Simulation summary

Crystal  Space group  System  Method  Cell volume per atom [Å³ per atom]  expt.
SnHfMg₂O₆  I4/m, #87  -  MACE-MPA-0 (machine-learned potential)  12.3  -
MoWTaS₆  P3m1, #156  -  r2SCAN+D3(BJ)  18.3  -
Mg3ZnO4  R-3m  -0.5% uniaxial strain along [11-20]  PBE+D3(BJ)  9.4  -
Ti2TaMoSe8  Pmm2  -1.2% biaxial strain in the (010) plane  LDA  19.9  -
Sr3Ru2O7  I4/mmm  -  PBE  13.4  volume = 12.96 Å³/atom (diffraction)
ordered ZnS₀.₅Se₀.₅  P3m1, #156  -1.5% (0001) biaxial strain  Stillinger-Weber (force field)  21.0  -
NiPdGe₂  P2₁/m, #11  -1% (001) biaxial strain  PET-MAD-S 1.6 (machine-learned potential)  14.7  -
ordered PbS₀.₅Se₀.₅  P4/mmm, #123  uniaxially strained by +2% along [001]  BLYP  30.9  -
bismuth monoselenide  Fm-3m, #225  under 1 GPa pressure  PBE+D4  27.6  BiSe (Fm-3m) at ambient pressure: volume = 26.87 Å³/atom (diffraction)
InKCs₂I₆  Fm-3m, #225  -1.2% (001) biaxial strain  r²SCAN  47.9  -
rutile GeO2  P42/mnm  +2% biaxial strain in the (001) plane  PBE  10.0  unstrained GeO2 (P42/mnm): volume = 9.26 Å³/atom (diffraction)
α-MgCl2  R-3m  -  r2SCAN+rVV10  22.1  volume = 21.88 Å³/atom (diffraction)
ordered Ba₀.₅Sr₀.₅O  P4/mmm, #123  -  PBEsol+D3(BJ)  18.6  -
ordered Mg₀.₄Zn₀.₆O  R3m, #160  -2.4% (0001) biaxial strain  PBE  11.9  -
TiZrGe₂Si₂  P2, #3  -  r²SCAN  16.2  -
Nb₅ZrCN₅  P3m1, #156  -  LDA  10.6  -
ordered In₀.₇₅Al₀.₂₅N  Pc, #7  +1% (001) biaxial strain  PBEsol  14.2  -
ScAgCs₂Cl₆  P4/mmm, #123  -  PBEsol  28.4  -
Al₂InN₃  P3m1, #156  -  PBEsol  12.1  -
Heusler SnMnNi₂  Fm-3m, #225  -1.6% (111) biaxial strain  MACE-MPA-0 (machine-learned potential)  13.7  unstrained SnMnNi2 (Fm-3m): volume = 13.91 Å³/atom (diffraction)
FeNiHf2O6  R3  +1.5% biaxial strain in the (0001) plane  SevenNet-0 (machine-learned potential)  12.0  -
Mo₄WZrN₆  P3m1, #156  uniaxially strained by -1.5% along [1-100]  PBEsol  10.1  -
Co₂BaCN  Fmmm, #69  +1.5% (001) biaxial strain  PBEsol  16.9  -
chalcopyrite copper indium ditelluride  -  -  PBE  31.3  volume = 29.33 Å³/atom (diffraction)